First-principles data

monoclinic Ag7InSe4 (C2/m) by LDA (remark: without LO-TO splitting) => highest Γ-point phonon frequency 248 1/cm
trigonal MoWS2Se2 (P3m1), under uniaxial strain of +1% in the [11-20] direction by GFN1-xTB (tight binding) (remark: doubtful: the gap is so narrow that the bands may be crossed or inverted) => theoretical electronic band gap 0.1 eV; vs measured: MoWS2Se2 (alloy, P63/mmc): optical gap = 1.74 eV (nanostructure, UV-Vis absorbance)
hexagonal CuLi4AsF3 (P6/mmm), uniaxially strained by +2.25% along [0001], zero transverse strain by PBEsol => average nearest-neighbor distance 2.002 Å, shortest Li–neighbor distance in the first coordination shell 1.856 Å, longest Li–neighbour distance in the first coordination sphere 1.856 Å
hexagonal GaBC (P-6m2), using the AlBC cell parameters by r2SCAN => mean density of states in a window of roughly ±0.2 eV centred on E_F 0.174 states/eV per atom, Fermi velocity averaged over the Fermi surface 10.85 10⁵ m/s
rhombohedral AlInCdO4 (R3m), under uniaxial strain of -0.5% in the [0001] direction by PBEsol (remark: without LO-TO splitting) => highest Γ-point phonon frequency 675 1/cm
trigonal potassium hexafluorostannate (P-3m1) by PBE => mass density 3.461 g/cm3, average nearest-neighbor distance 2.192 Å, a 6.004 Å, cell length c 4.779 Å, average K-site bond length (12 nearest neighbors) 3.005 Å
TaNb2AsO10 (Pm), at 8 GPa by PET-MAD-S 1.6 (machine-learned potential) => V/N 13 Å3/atom
tetragonal InZnLu6C2 (P4/mmm), strained +2.25% in shear between [001] and [110] by SCAN => mean density of states in a window of roughly ±0.2 eV centred on E_F 0.630 states/eV per atom
trigonal Au2Li (P-3m1) by PET-OMat-S (machine-learned potential) => V/N 16 Å3/atom
cubic GaNiAs (F-43m) by LDA (remark: without LO-TO splitting) => highest Γ-point phonon frequency 205 1/cm
monoclinic germanium carbide (Pm), under uniaxial strain of +2% in the [100] direction by r2SCAN => theoretical electronic band gap 0.0 eV
trigonal ZrHf2Se6 (P-3m1) by HSE06@PBE => theoretical electronic band gap 1.0 eV
rhombohedral Zr3Si3N8 (R3), (0001)-plane biaxial strain: -4.5%, cell clamped out of plane by PBE => electron effective mass m* 1.18 mₑ
monoclinic PbGe4Si7 (Cm) by SevenNet-0 (machine-learned potential) => shear modulus (VRH average) 23.91 GPa, Hill Young's modulus E_H 63.57 GPa, VRH Poisson's ratio 0.329, longitudinal wave velocity of the polycrystalline aggregate 4.761 km/s, S-wave velocity of the polycrystalline material 2.402 km/s, Debye temperature from elastic constants 281.2 K
orthorhombic CoPrB3C (Pbam) by PBE => V/N 10 Å3/atom
monoclinic B2NAs (Pm), strained +1.5% in shear between [001] and [010] by PBEsol => mean density of states in a window of roughly ±0.4 eV centred on E_F 0.139 states/eV per atom, energy difference ΔE with respect to the unstrained lattice 1.025 meV atom⁻¹, shear stress τ 2.163 GPa